Calculated properties

Within r²SCAN, Sr$_2$EuCu$_2$NbO$_8$ (I4/mcm) is found to have a C$_{11}$ of 302 GPa, a C$_{12}$ of 104 GPa, a C$_{13}$ of 77.0 GPa, a C$_{33}$ of 201 GPa, a C$_{44}$ of 59.3 GPa and a C$_{66}$ of 105 GPa. Within r²SCAN, Ag6HfF12 (R-3) is found to have a C$_{11}$ of 70.6 GPa, a C$_{12}$ of 51.2 GPa, a C$_{13}$ of 53.4 GPa, a C$_{33}$ of 87.0 GPa, a C$_{44}$ of 8.6 GPa and a C$_{14}$ of -0.4 GPa. ordered BaSe$_{0.2}$S$_{0.8}$ (Immm) was studied in r2SCAN+rVV10, where its C$_{11}$ equals 78.0 GPa, its C$_{12}$ equals 16.2 GPa, its C$_{13}$ equals 41.7 GPa, its C$_{22}$ equals 103 GPa, its C$_{23}$ equals 16.1 GPa and its C$_{33}$ equals 77.9 GPa. Within r²SCAN, calcium rhodium silicide (Ca$_3$Rh$_2$Si$_4$) (C2/m) is found to have a C$_{44}$ of 50.8 GPa, a C$_{55}$ of 47.5 GPa, a C$_{66}$ of 60.5 GPa, a C$_{15}$ of 17.0 GPa, a C$_{25}$ of -11.5 GPa and a C$_{35}$ of -17.3 GPa. Within r²SCAN, Ba5Ti2N6 (P-1) is found to have a C$_{45}$ of 6.3 GPa, a C$_{46}$ of -5.6 GPa and a C$_{56}$ of 1.9 GPa. zinc iron vanadium oxide (Zn$_2$FeV$_3$O$_{11}$) (P$\bar{1}$) was studied in r2SCAN+U, where its C$_{45}$ equals -4.3 GPa, its C$_{46}$ equals -0.3 GPa and its C$_{56}$ equals -2.2 GPa. Within r²SCAN, intermetallic La$_2$ScAu$_3$Ga$_4$ (P$\bar{4}$m2) is found to have a C$_{11}$ of 132 GPa, a C$_{12}$ of 64.9 GPa, a C$_{13}$ of 76.6 GPa, a C$_{33}$ of 127 GPa, a C$_{44}$ of 43.4 GPa and a C$_{66}$ of 35.7 GPa. Sr2CeIrO6 (P21/c) was studied in r²SCAN, where its C$_{46}$ equals 2.3 GPa. Within r2SCAN+U, Mo2P4O15 (P21) is found to have a C$_{46}$ of 8.6 GPa. intermetallic HfNi$_4$Pt (F$\bar{4}$3m) was studied in r²SCAN, where its C$_{11}$ equals 358 GPa, its C$_{12}$ equals 159 GPa and its C$_{44}$ equals 114 GPa. Within r²SCAN, Mo2Co3Ir3 (Pm) is found to have a C$_{44}$ of 127 GPa, a C$_{55}$ of 148 GPa, a C$_{66}$ of 118 GPa, a C$_{15}$ of 5.9 GPa, a C$_{25}$ of 23.1 GPa and a C$_{35}$ of -30.7 GPa. Within r²SCAN, intermetallic YbNiGa$_2$ (Cmcm) is found to have a C$_{44}$ of 37.5 GPa, a C$_{55}$ of 80.3 GPa and a C$_{66}$ of 29.1 GPa. Measurements on MgSiO3 (R-3) find a C11 of 457 GPa (single crystal, Brillouin spectroscopy at room conditions), a C12 of 168 GPa (ilmenite structure, 298 K), a C13 of 78 GPa (single crystal, Brillouin spectroscopy at room conditions), a C33 of 382 GPa (ilmenite structure, 298 K) and a C44 of 106 GPa (ilmenite structure, 298 K). Within r²SCAN, akimotoite (magnesium metasilicate) is found to have a C$_{11}$ of 465 GPa, a C$_{12}$ of 153 GPa, a C$_{13}$ of 80.8 GPa, a C$_{33}$ of 377 GPa, a C$_{44}$ of 109 GPa and a C$_{14}$ of 17.3 GPa. Within r²SCAN, Y3Ag4MnS8 (C2/m) is found to have a C$_{46}$ of 7.8 GPa. Mg4TeSe2S (P-4m2) was studied in r2SCAN+rVV10, where its C$_{11}$ equals 78.1 GPa, its C$_{12}$ equals 29.5 GPa, its C$_{13}$ equals 43.5 GPa, its C$_{33}$ equals 56.2 GPa, its C$_{44}$ equals 23.4 GPa and its C$_{66}$ equals 11.5 GPa. Within r2SCAN+rVV10, lanthanum bismuth oxide (La$_2$Bi$_7$O$_{14}$) (P1) is found to have a C$_{44}$ of 8.9 GPa, a C$_{55}$ of 13.2 GPa, a C$_{66}$ of 31.9 GPa, a C$_{14}$ of 1.0 GPa, a C$_{15}$ of -3.1 GPa and a C$_{16}$ of -1.8 GPa. iron titanium oxide (Fe$_7$Ti$_5$O$_{18}$) (P1) was studied in r2SCAN+U, where its C$_{44}$ equals 73.3 GPa, its C$_{55}$ equals 59.5 GPa, its C$_{66}$ equals 80.6 GPa, its C$_{14}$ equals 5.4 GPa, its C$_{15}$ equals 5.9 GPa and its C$_{16}$ equals 11.5 GPa. intermetallic GdRu$_2$Al$_{10}$ (Cmcm) was studied in r²SCAN, where its C$_{11}$ equals 239 GPa, its C$_{12}$ equals 59.7 GPa, its C$_{13}$ equals 66.0 GPa, its C$_{22}$ equals 267 GPa, its C$_{23}$ equals 60.6 GPa and its C$_{33}$ equals 229 GPa. Within r²SCAN, AcSb5O12 (R-3m) is found to have a C$_{11}$ of 226 GPa, a C$_{12}$ of 63.3 GPa, a C$_{13}$ of 41.0 GPa, a C$_{33}$ of 118 GPa, a C$_{44}$ of 46.0 GPa and a C$_{14}$ of 5.8 GPa. erbium platinum fluoride (ErPtF$_7$) (P2$_1$/c) was studied in r²SCAN, where its C$_{46}$ equals -22.4 GPa. AuAsTe (Cm) was studied in r2SCAN+rVV10, where its C$_{11}$ equals 110 GPa, its C$_{12}$ equals 4.3 GPa, its C$_{13}$ equals 39.5 GPa, its C$_{22}$ equals 85.6 GPa, its C$_{23}$ equals 6.4 GPa and its C$_{33}$ equals 82.1 GPa. intermetallic Sr$_6$Cu$_2$Sn$_7$ (C2/m) was studied in r²SCAN, where its C$_{11}$ equals 68.5 GPa, its C$_{12}$ equals 25.3 GPa, its C$_{13}$ equals 25.1 GPa, its C$_{22}$ equals 68.6 GPa, its C$_{23}$ equals 28.5 GPa and its C$_{33}$ equals 81.6 GPa. Within r²SCAN, Al$_2$GeO$_4$ (Ama2) is found to have a C$_{11}$ of 136 GPa, a C$_{12}$ of 35.5 GPa, a C$_{13}$ of 43.5 GPa, a C$_{22}$ of 87.8 GPa, a C$_{23}$ of 15.8 GPa and a C$_{33}$ of 163 GPa. Within r²SCAN, Y$_5$PS$_5$ (C2/m) is found to have a C$_{46}$ of -0.5 GPa.